Simulation summary

Calculations on V(N)^0 (site 2 of 4) in Ti4NbCN4 in R3m (40-atom cell) with SOGGA11 yield a density of states N(E) averaged over approximately EF ± 0.4 eV of 0.390 states/eV per atom.

With PBEsol, we obtain for the (010) surface of MnP-type IrSi in Pnma (8.1 Å film) a WF of 4.97 eV. In the lab, IrSi (Pnma) shows a work function of 5.08 eV (photoemission in UHV).

With r2SCAN, we obtain for Rb2Cu2Mn2TeS3 in C2 (remark: not the ground state) a heat of formation of -0.94 eV atom⁻¹.

Calculations on intermetallic Au2Al in Cmc21 with r2SCAN+D3(BJ) yield a density of states N(E) averaged over approximately EF ± 0.2 eV of 0.261 states/eV per atom.